DFT results

According to PET-OMat-S+D3(BJ) (machine-learned potential), hexagonal InVC$_{2}$ (P6$_{3}$mc) has a shear modulus (Hill average) of 38.15 GPa, a Young's modulus (Hill average) of 105.5 GPa, an elastic constant C11 of 226.6 GPa, an elastic constant C12 of 142.1 GPa, an elastic constant C13 of 94.55 GPa and an elastic constant C33 of 242.3 GPa.
At the PET-MAD-S 1.6+D3(BJ) (machine-learned potential) level, trigonal InGa$_{3}$S$_{4}$ (P3m1) shows a shear modulus (Hill average) of 21.65 GPa, a Young's modulus (Hill average) of 54.54 GPa, an elastic constant C11 of 108.4 GPa, an elastic constant C12 of 35.06 GPa, an elastic constant C13 of 12.39 GPa and an elastic constant C33 of 44.51 GPa.
According to DFT-PBEsol, wurtzite MgS (P63mc) (started as Cmc21) has a shear modulus (Hill average) of 17.81 GPa, a Young's modulus (Hill average) of 48.48 GPa, an energy relative to the rocksalt structure of 69.34 meV/atom, a Poisson's ratio (Hill average) of 0.361 and a longitudinal speed of sound in a polycrystal of 6.282 km/s.
At the DFT (LDA) level, B1 indium(III) nitride shows a shear modulus (Hill average) of 109.9 GPa, a Young's modulus (Hill average) of 276.2 GPa, an elastic constant C11 of 306.6 GPa, an elastic constant C12 of 130.9 GPa and an elastic constant C44 of 127.6 GPa.
According to MACE-MPA-0 (machine-learned potential), tetragonal LiAgO (P4/mmm) has a shear modulus (Hill average) of 42.82 GPa, a Young's modulus (Hill average) of 108.6 GPa, a highest zone-centre vibration of the computed cell of 513.3 cm⁻¹, a Poisson's ratio (Hill average) of 0.268, a longitudinal speed of sound in a polycrystal of 4.799 km/s and a transverse speed of sound in a polycrystal of 2.702 km/s.
According to DFT-r2SCAN, Sn2SbBr (P-6m2) has a shear modulus (Hill average) of 14.64 GPa, a Young's modulus (Hill average) of 38.69 GPa, an elastic constant C11 of 51.44 GPa, an elastic constant C12 of 24.95 GPa, an elastic constant C13 of 27.91 GPa and an elastic constant C33 of 62.16 GPa.
According to PET-OMat-S (machine-learned potential), TiW5N6 (P-31m) has a shear modulus (Hill average) of 233.7 GPa, a Young's modulus (Hill average) of 575.2 GPa, an elastic constant C11 of 594.2 GPa, an elastic constant C12 of 255.7 GPa, an elastic constant C13 of 177.0 GPa and an elastic constant C33 of 805.3 GPa.
According to PET-OMAD-S (machine-learned potential), monoclinic Pb$_{3}$Ge$_{7}$C$_{2}$ (Cm) has a shear modulus (Hill average) of 9.41 GPa, a Young's modulus (Hill average) of 26.54 GPa, a Poisson's ratio (Hill average) of 0.410, a longitudinal speed of sound in a polycrystal of 2.946 km/s, a transverse speed of sound in a polycrystal of 1.150 km/s and an elastic Debye temperature of 137.6 K.
According to SevenNet-0 (machine-learned potential), Li2PtC2 (P-3m1) has a shear modulus (Hill average) of 23.44 GPa, a Young's modulus (Hill average) of 62.48 GPa, an elastic constant C11 of 46.90 GPa, an elastic constant C12 of 29.17 GPa, an elastic constant C13 of 34.55 GPa and an elastic constant C33 of 489.5 GPa.
At the MACE-MPA-0 (machine-learned potential) level, tetragonal In$_{3}$PSb$_{2}$ (I$\bar{4}$m2) shows a shear modulus (Hill average) of 18.83 GPa, a Young's modulus (Hill average) of 49.83 GPa, an elastic constant C11 of 78.97 GPa, an elastic constant C12 of 24.61 GPa, an elastic constant C13 of 39.08 GPa and an elastic constant C33 of 60.32 GPa.
As measured, InSb (F-43m) has a shear modulus of 23 GPa (isotropic average). As measured, InSb (zincblende, F-43m) has a Young's modulus of 61.9 GPa (isotropic polycrystal average). According to DFT-PBEsol, wurtzite indium(III) antimonide (P6$_{3}$mc) has a shear modulus (Hill average) of 20.21 GPa, a Young's modulus (Hill average) of 52.39 GPa, an elastic constant C11 of 71.84 GPa, an elastic constant C12 of 31.66 GPa, an elastic constant C13 of 23.42 GPa and an elastic constant C33 of 84.98 GPa.
According to PET-OMat-S (machine-learned potential), MnFe4Co3 (Pm) has a shear modulus (Hill average) of 84.95 GPa, a Young's modulus (Hill average) of 216.2 GPa, a Poisson's ratio (Hill average) of 0.273, a longitudinal speed of sound in a polycrystal of 5.748 km/s, a transverse speed of sound in a polycrystal of 3.213 km/s and an elastic Debye temperature of 472.1 K.
According to rev-vdW-DF2, orthorhombic MoW$_{3}$Te$_{8}$ (Imm2) has a shear modulus (Hill average) of 28.62 GPa, a Young's modulus (Hill average) of 69.05 GPa and a Poisson's ratio (Hill average) of 0.206.
At the MACE-MPA-0+D3(BJ) (machine-learned potential) level, orthorhombic PTaO$_{4}$ (Cmmm) shows a shear modulus (Hill average) of 84.84 GPa, a Young's modulus (Hill average) of 217.9 GPa, a Poisson's ratio (Hill average) of 0.284, a longitudinal speed of sound in a polycrystal of 6.063 km/s, a transverse speed of sound in a polycrystal of 3.330 km/s and an elastic Debye temperature of 513.3 K.
According to PET-MAD-S 1.6 (machine-learned potential), monoclinic LuAlTa$_{2}$Se$_{8}$ (Cm) has a shear modulus (Hill average) of 22.96 GPa, a Young's modulus (Hill average) of 60.39 GPa, a Poisson's ratio (Hill average) of 0.315, a longitudinal speed of sound in a polycrystal of 3.683 km/s, a transverse speed of sound in a polycrystal of 1.913 km/s and an elastic Debye temperature of 214.1 K.
At the DFT-PBEsol level, ScGaO3 (R3c) shows a shear modulus (Hill average) of 77.77 GPa, a Young's modulus (Hill average) of 205.0 GPa, an elastic constant C11 of 329.0 GPa, an elastic constant C12 of 171.7 GPa and an elastic constant C13 of 116.2 GPa.
When Mg2Si (Fm-3m) is measured, the shear modulus is 47.6 GPa (single crystal, isotropic average of measured single-crystal elastic constants), the Young's modulus is 120 GPa (antifluorite), the C11 is 121 GPa (300 K), the C12 is 22 GPa, the C44 is 46 GPa and the Poisson's ratio is 0.18. According to CHGNet 0.3.0 (machine-learned potential), cubic Mg$_{2}$Si (magnesium silicide) (Fm$\bar{3}$m) has a shear modulus (Hill average) of 7.94 GPa, a Young's modulus (Hill average) of 22.77 GPa, an elastic constant C11 of 71.93 GPa, an elastic constant C12 of 49.77 GPa, an elastic constant C44 of 6.34 GPa and a Poisson's ratio (Hill average) of 0.434.
According to SevenNet-l3i5 (machine-learned potential), Sr₂SnRuO₆ (P4/mmm) has a shear modulus (Hill average) of 70.48 GPa, a Young's modulus (Hill average) of 183.2 GPa, an elastic constant C11 of 256.4 GPa, an elastic constant C12 of 128.2 GPa, an elastic constant C13 of 92.33 GPa and an elastic constant C33 of 240.3 GPa.
At the PET-MAD-S 1.6 (machine-learned potential) level, orthorhombic Ta$_{2}$NbWO$_{8}$ (Imm2) shows a shear modulus (Hill average) of 104.2 GPa and a Young's modulus (Hill average) of 274.4 GPa.
According to DFT-PBEsol, TlGaTe2 (I4/mcm) has a shear modulus (Hill average) of 16.54 GPa, a Young's modulus (Hill average) of 41.71 GPa, an elastic constant C11 of 43.02 GPa, an elastic constant C12 of 19.43 GPa, an elastic constant C13 of 17.84 GPa and an elastic constant C33 of 70.18 GPa.
According to PET-MAD-S 1.6+D3(BJ) (machine-learned potential), trigonal Cs$_{4}$BiTaH$_{12}$ (P$\bar{3}$m1) has a shear modulus (Hill average) of 11.03 GPa, a Young's modulus (Hill average) of 26.64 GPa, an elastic constant C11 of 34.27 GPa, an elastic constant C12 of 9.26 GPa, an elastic constant C13 of 8.99 GPa and an elastic constant C33 of 19.05 GPa.
According to MACE-MPA-0 (machine-learned potential), monoclinic Y$_{2}$HfSiO$_{7}$ (Cm) has a shear modulus (Hill average) of 36.30 GPa and a Young's modulus (Hill average) of 97.73 GPa.
According to rigid-ion Morse (force field), orthorhombic Sn$_{2}$SiGeO$_{8}$ (Cmmm) has a shear modulus (Hill average) of 130.4 GPa and a Young's modulus (Hill average) of 333.9 GPa.
At the DFT-PBE level, L12 Pt$_{3}$In (Pm$\bar{3}$m) shows a shear modulus (Hill average) of 64.65 GPa, a Young's modulus (Hill average) of 174.9 GPa, an elastic constant C11 of 257.7 GPa, an elastic constant C12 of 167.3 GPa, an elastic constant C44 of 82.16 GPa and a Drude plasma energy (mean over directions) of 4.767 eV.